Relaxed structures from a DFT study of As on Pb's site in PbS (Fm-3m)

They can include metastable forms and reference structures, such as a clean host or a free molecule. Learned potentials proposed many of the starting structures, and made any amorphous part.

A periodic cell (AsPb26S27, charge -1), relaxed in HSE06:
54
Lattice="8.9129 0 -8.9129 0 8.9129 -8.9129 8.9129 8.9129 0" pbc="T T T"
As 9.408 9.177 -16.955
Pb 11.79 9.013 -15.029
S 11.838 11.937 -14.881
S 14.785 14.827 -14.914
S 8.605 9.044 -14.767
Pb 14.824 11.865 -14.849
S 5.888 8.88 -12.011
S 11.836 14.807 -11.95
Pb 5.988 5.942 -11.851
S 8.875 5.902 -11.935
Pb 3.038 8.892 -11.9
S 11.814 8.9 -11.945
Pb 11.914 11.845 -11.878
Pb 5.936 11.851 -11.878
S 14.846 11.863 -11.923
Pb 8.988 8.857 -11.775
S 8.9 11.894 -11.792
Pb 8.959 14.905 -11.753
S 3.281 8.884 -9.131
S 5.938 5.896 -8.968
S 11.897 5.881 -8.976
S 8.989 8.603 -9.014
S 14.812 8.905 -9.006
Pb 8.999 5.895 -8.882
Pb 3.052 5.956 -8.923
Pb 6.028 8.875 -8.884
Pb 11.971 8.885 -8.946
Pb 3.057 11.845 -8.933
Pb 14.883 11.757 -8.915
S 5.963 11.918 -8.948
Pb 8.946 11.879 -8.905
S 11.935 11.894 -8.941
S 8.922 14.6 -8.911
Pb 6.045 14.888 -8.893
S 8.988 2.44 -8.666
Pb 2.979 2.987 -5.951
S 5.881 3.012 -5.975
S 2.882 5.941 -6.022
S 8.84 5.975 -5.974
S 5.803 8.925 -6.034
S 11.718 8.931 -6.014
Pb 14.74 8.902 -5.974
Pb 0.005 5.907 -5.904
Pb 5.916 5.984 -5.935
Pb 11.906 5.973 -5.935
Pb 8.885 8.912 -5.881
Pb 8.887 3.099 -5.795
S 8.861 11.959 -5.822
S 8.85 8.911 -3.074
S 2.957 2.981 -3.005
S 5.911 5.891 -3.034
Pb 3.017 5.97 -2.971
Pb 8.927 11.776 -2.971
Pb 6.002 8.889 -2.931

A periodic cell (AsPb26S27, net moment 1 μB), relaxed in HSE06 with forces of up to 0.16 eV/Å left:
54
Lattice="8.9129 0 -8.9129 0 8.9129 -8.9129 8.9129 8.9129 0" pbc="T T T"
Pb 11.993 11.983 -17.78
As 9.188 9.167 -17.554
S 8.916 8.992 -15.255
S 11.862 11.909 -14.879
S 14.822 14.847 -14.92
Pb 5.992 8.92 -14.831
Pb 14.905 11.91 -14.798
Pb 8.967 11.982 -14.753
Pb 11.957 14.879 -14.796
Pb 12.02 8.933 -14.727
S 8.865 5.915 -11.967
S 5.864 8.899 -11.968
Pb 8.955 8.882 -11.868
S 11.829 8.914 -11.932
Pb 5.981 11.874 -11.856
S 8.873 11.876 -11.925
S 14.815 11.867 -11.93
S 11.825 14.847 -11.924
Pb 6.007 5.954 -11.833
Pb 11.938 5.951 -11.834
Pb 3.004 8.923 -11.84
Pb 11.95 11.906 -11.84
Pb 8.963 14.901 -11.787
S 8.718 8.714 -9.111
S 5.865 5.911 -8.968
S 14.699 8.922 -8.951
S 5.91 11.876 -8.959
S 8.875 14.673 -8.953
S 8.911 2.497 -8.916
Pb 2.997 5.928 -8.861
Pb 8.947 5.981 -8.892
S 11.814 5.963 -8.95
Pb 5.962 8.885 -8.879
Pb 11.947 8.932 -8.856
S 2.573 8.988 -8.915
Pb 14.846 11.846 -8.877
Pb 8.963 11.925 -8.877
S 11.867 11.928 -8.938
Pb 6.045 14.904 -8.87
S 5.915 2.973 -5.997
S 2.937 5.943 -5.978
S 8.885 5.964 -6.016
S 5.902 8.916 -6.001
S 11.864 8.932 -5.966
S 8.895 11.929 -5.965
Pb 3.043 3.001 -5.883
Pb 0.059 5.926 -5.926
Pb 6 5.95 -5.897
Pb 8.979 8.93 -5.888
S 8.881 8.922 -3.134
S 2.922 2.973 -3.007
S 5.893 5.914 -3.024
Pb 8.958 11.844 -2.988
Pb 6.038 8.913 -2.881

A periodic cell (AsPb26S27, charge +1), relaxed in DD-RSH-CAM:
54
Lattice="8.9129 0 -8.9129 0 8.9129 -8.9129 8.9129 8.9129 0" pbc="T T T"
Pb 11.989 11.983 -17.772
As 9.212 9.151 -17.532
S 8.946 8.992 -15.246
S 11.857 11.9 -14.885
S 14.817 14.845 -14.933
Pb 5.963 8.931 -14.837
Pb 14.905 11.914 -14.802
Pb 8.976 11.984 -14.757
Pb 11.954 14.875 -14.797
Pb 12.008 8.94 -14.74
S 8.856 5.927 -11.973
S 5.851 8.902 -11.98
Pb 2.999 8.931 -11.872
S 11.801 8.906 -11.914
S 14.803 11.849 -11.94
Pb 5.984 11.896 -11.853
S 8.862 11.857 -11.922
S 11.811 14.843 -11.928
Pb 5.996 5.95 -11.842
Pb 11.938 5.96 -11.836
Pb 8.953 8.894 -11.825
Pb 14.971 8.926 -11.779
Pb 11.947 11.912 -11.844
Pb 8.964 14.897 -11.793
S 8.755 8.719 -9.075
S 5.857 5.924 -8.976
S 11.792 5.961 -8.956
S 5.908 11.855 -8.97
S 8.867 14.686 -8.962
S 8.916 2.489 -8.913
Pb 5.939 2.947 -8.868
Pb 2.992 5.925 -8.855
Pb 8.95 5.96 -8.888
Pb 6.009 8.898 -8.883
Pb 11.974 8.93 -8.871
S 14.712 8.92 -8.941
S 2.582 8.99 -8.885
Pb 8.961 11.941 -8.874
S 11.866 11.915 -8.944
Pb 6.041 14.898 -8.87
S 5.918 2.953 -6.01
S 2.928 5.941 -5.987
S 8.877 5.965 -6.038
S 5.918 8.907 -6.031
S 11.868 8.926 -5.961
S 8.888 11.915 -5.966
Pb 3.048 3.012 -5.876
Pb 0.065 5.921 -5.931
Pb 5.998 5.959 -5.897
Pb 8.962 8.93 -5.862
S 8.889 8.922 -3.119
Pb 0.055 2.946 -2.987
S 2.909 2.955 -3.002
S 5.886 5.937 -3.03

A periodic cell (AsPb26S27, charge -1), relaxed in DD-RSH-CAM:
54
Lattice="8.9129 0 -8.9129 0 8.9129 -8.9129 8.9129 8.9129 0" pbc="T T T"
As 9.403 9.165 -16.992
Pb 11.819 9.006 -14.99
S 11.837 11.944 -14.878
Pb 14.823 11.871 -14.85
S 14.791 14.827 -14.913
Pb 8.912 5.909 -14.814
S 8.641 9.044 -14.799
Pb 8.888 12.006 -14.7
S 5.889 8.879 -12.003
S 11.814 8.9 -11.953
Pb 5.984 5.94 -11.86
S 8.879 5.898 -11.921
Pb 3.022 8.893 -11.899
Pb 5.94 11.85 -11.885
Pb 11.907 11.852 -11.883
S 14.843 11.861 -11.919
S 11.841 14.81 -11.945
Pb 8.979 8.855 -11.78
S 8.903 11.892 -11.805
Pb 8.954 14.906 -11.752
S 3.225 8.898 -9.116
S 5.942 5.893 -8.968
S 11.899 5.882 -8.979
S 8.969 8.614 -9.012
S 14.815 8.902 -9.005
Pb 3.048 5.95 -8.924
Pb 8.999 5.907 -8.879
Pb 6.01 8.871 -8.882
Pb 11.96 8.884 -8.937
Pb 14.879 11.763 -8.914
Pb 3.072 11.855 -8.927
S 5.969 11.914 -8.948
Pb 8.953 11.873 -8.9
S 11.937 11.898 -8.947
S 8.929 14.588 -8.899
Pb 6.047 14.888 -8.895
S 9.012 2.431 -8.663
S 5.886 3.016 -5.972
S 2.883 5.944 -6.019
S 8.841 5.965 -5.969
S 5.803 8.924 -6.033
S 11.731 8.938 -6.013
Pb 14.749 8.905 -5.982
Pb 11.882 11.9 -5.96
Pb 5.914 5.98 -5.939
Pb 11.898 5.976 -5.944
Pb 8.895 8.908 -5.884
S 8.86 11.958 -5.831
S 8.852 8.91 -3.074
S 2.96 2.986 -3.003
S 5.913 5.891 -3.026
Pb 3.008 5.968 -2.976
Pb 8.921 11.779 -2.962
Pb 6.003 8.887 -2.937

A periodic cell (AsPb26S27, net moment 1 μB), relaxed in DD-RSH-CAM with forces of up to 0.12 eV/Å left:
54
Lattice="8.9129 0 -8.9129 0 8.9129 -8.9129 8.9129 8.9129 0" pbc="T T T"
Pb 11.99 11.982 -17.78
As 9.188 9.157 -17.555
S 8.918 8.99 -15.253
S 11.863 11.909 -14.878
S 14.825 14.847 -14.919
Pb 5.99 8.92 -14.835
Pb 14.907 11.909 -14.801
Pb 8.967 11.98 -14.757
Pb 11.957 14.88 -14.796
Pb 12.018 8.933 -14.729
S 8.865 5.917 -11.966
S 5.862 8.9 -11.969
Pb 8.953 8.885 -11.867
S 11.828 8.914 -11.929
Pb 5.979 11.874 -11.857
S 8.873 11.876 -11.925
S 14.814 11.866 -11.931
S 11.825 14.847 -11.922
Pb 6.004 5.954 -11.835
Pb 11.937 5.952 -11.833
Pb 3 8.922 -11.842
Pb 11.947 11.906 -11.839
Pb 8.963 14.902 -11.787
S 8.722 8.712 -9.107
S 5.866 5.913 -8.968
S 5.91 11.877 -8.959
S 8.876 14.68 -8.952
S 8.909 2.492 -8.918
Pb 2.995 5.932 -8.861
Pb 8.946 5.97 -8.892
S 11.813 5.965 -8.947
Pb 5.963 8.888 -8.881
Pb 11.945 8.935 -8.858
S 14.707 8.924 -8.949
S 2.575 8.987 -8.913
Pb 14.85 11.848 -8.88
Pb 8.962 11.917 -8.877
S 11.866 11.929 -8.935
Pb 6.045 14.905 -8.87
S 5.919 2.973 -5.999
S 2.94 5.943 -5.976
S 8.888 5.967 -6.017
S 5.905 8.917 -6.002
S 11.864 8.932 -5.967
S 8.897 11.929 -5.966
Pb 3.042 3 -5.884
Pb 0.059 5.93 -5.929
Pb 6.001 5.951 -5.899
Pb 8.977 8.932 -5.89
S 8.883 8.924 -3.126
S 2.92 2.973 -3.003
S 5.894 5.914 -3.024
Pb 8.955 11.846 -2.984
Pb 6.04 8.912 -2.88
